Fe3Zn (#221)
functional: r²SCAN
site magnetic moment (max.): 2.74 μB
saturation magnetization: 1.88 T
abs((N_↑ − N_↓)/(N_↑ + N_↓)) at E_F: 75 %
energy by which FM order is favored over the best competing order: 134.6 meV per magnetic atom

cubic CsHgCl3 (Pm-3m)
functional: r²SCAN+rVV10
density ρ: 4.96 g/cm^3
cohesive energy (E_coh): 2.59 eV per atom
total DOS at the Fermi energy: 0.037 per eV per atom

portlandite (CaO2H2)
functional: GGA-PBE
density ρ: 2.16 g/cm^3
cohesive energy (E_coh): 4.42 eV per atom
measured: density = 2.2 g/cm³ (hexagonal), cohesive energy = 2097.9 kJ/mol (298 K, enthalpy of atomisation at 298.15 K)

Ni5Be2Al (P4/mmm)
functional: r²SCAN
total magnetic moment per atom: 0.1 μ_B/atom

ZrMo2GaC2 (#194)
functional: r²SCAN
density ρ: 8.00 g/cm^3
ΔE vs. competing phases: 11 meV/atom
cohesive energy (E_coh): 6.27 eV per atom
total DOS at the Fermi energy: 0.46 per eV per atom

CuMn2O4 (copper manganite) (#74)
functional: r²SCAN+U
site magnetic moment (max.): 3.97 μB
saturation magnetization: 1.09 T
energy by which FM order is favored over the best competing order: 29 meV per magnetic atom

rhombohedral LaFeO3 (R-3c)
functional: r²SCAN+U+rVV10
ΔE_f: -2.9 eV per atom
measured: LaFeO3 (Pnma): formation enthalpy = -1374 kJ/mol (298 K)

antifluorite sodium oxide
functional: r²SCAN+rVV10
total magnetic moment per atom: 0.0 μ_B/atom